Sc2CuAuTe4 in I-42m, on the lattice of AuCuIn2Te4
functional: r2SCAN
remark: without LO-TO splitting
highest zone-center phonon: 242 cm⁻¹

ZnW2O4 in Fd-3m, -2.25% biaxial strain in the (111) plane, other dimensions held
functional: PET-MAD-S 1.6 (machine-learned potential)
remark: without LO-TO splitting
highest zone-center phonon: 772 cm⁻¹

Ga6AsP2Sb3 in C2/m
functional: PET-OMAD-S (machine-learned potential)
remark: without LO-TO splitting
highest zone-center phonon: 246 cm⁻¹

Sc2ZrPdPt2 in C2/c, -1% biaxial strain in the (001) plane
functional: PBEsol
remark: without LO-TO splitting
highest zone-center phonon: 241 cm⁻¹

GaIn6N2As5 in R3m
functional: PBEsol
remark: without LO-TO splitting
highest zone-center phonon: 498 cm⁻¹

FeSi in Pm-3m
functional: LDA
remark: without LO-TO splitting
highest zone-center phonon: 334 cm⁻¹
observed: FeSi (cubic, P213): highest zone-centre phonon 466 cm⁻¹ (single crystal, 20 K, infrared reflectivity with Kramers-Kronig analysis)

Cd2HgSTe2 in Imm2
functional: PBEsol
remark: without LO-TO splitting
highest zone-center phonon: 236 cm⁻¹

LiSrP in P-6m2, +2.4% biaxial strain in the (11-20) plane, other dimensions held
functional: CHGNet 0.3.0 (machine-learned potential)
remark: without LO-TO splitting
highest zone-center phonon: 360 cm⁻¹

RuTiNbC in P-6m2
functional: PET-OMAD-S (machine-learned potential)
remark: without LO-TO splitting
highest zone-center phonon: 636 cm⁻¹

ordered CdSe0.25Te0.75 in I-42m
functional: PET-OMAD-S (machine-learned potential)
remark: without LO-TO splitting
highest zone-center phonon: 172 cm⁻¹

RhSrGe3 in I4mm, at 2.5 GPa
functional: r2SCAN
remark: without LO-TO splitting
highest zone-center phonon: 247 cm⁻¹

AgAt in F-43m
functional: r2SCAN
remark: without LO-TO splitting
highest zone-center phonon: 88 cm⁻¹

CuIrRu in P4/nmm
functional: PET-OMat-S (machine-learned potential)
remark: without LO-TO splitting
highest zone-center phonon: 235 cm⁻¹

Pt2Ta2HfS10 in C2/m, -0.75% biaxial strain in the (100) plane
functional: rVV10
remark: without LO-TO splitting
highest zone-center phonon: 358 cm⁻¹

CdHg4Se2Te3 in Imm2, on the lattice of Hg4ZnSe2Te3
functional: r2SCAN
remark: without LO-TO splitting
highest zone-center phonon: 184 cm⁻¹

Sr2IrCd in Cm
functional: MACE-MPA-0 (machine-learned potential)
remark: without LO-TO splitting
highest zone-center phonon: 167 cm⁻¹